{"formula": "chalcopyrite silver aluminum selenide", "case": "-1% (001) biaxial strain", "xc": "DD-RSH-CAM", "theoretical band gap [eV]": 2.69, "experiment": "unstrained AgAlSe2 (I-42d): band gap = 2.7 eV (powder, diffuse reflectance)"}
{"formula": "BaSrAl4O4Se4", "sg": "C222", "xc": "mBJ", "theoretical band gap [eV]": 4.60}
{"formula": "CsCl3", "sg": "R-3m", "xc": "HSE06", "theoretical band gap [eV]": 3.94}
{"formula": "VSn2PtS8", "sg": "P2/m", "xc": "r²SCAN+SOC", "theoretical band gap [eV]": 0.00}
{"formula": "Y2BiO2", "sg": "I4/mmm", "xc": "PBEsol", "theoretical band gap [eV]": 0.00, "experiment": "band gap = 0 eV (a metal, no gap)"}
{"formula": "K3ErV2O8", "sg": "P-3m1", "xc": "HSE06", "theoretical band gap [eV]": 4.98}
{"formula": "LiBSe2", "sg": "I-42d", "xc": "DD-r²SCANH", "theoretical band gap [eV]": 3.30}
{"formula": "L10 NiPt", "sg": "P4/mmm", "case": "+4.5% [001]/[100] shear strain", "xc": "HSE06", "theoretical band gap [eV]": 0.00, "experiment": "unstrained Pt0.5Ni0.5 (alloy, disordered fcc, Fm-3m): band gap = 0 eV (a metal, no gap)"}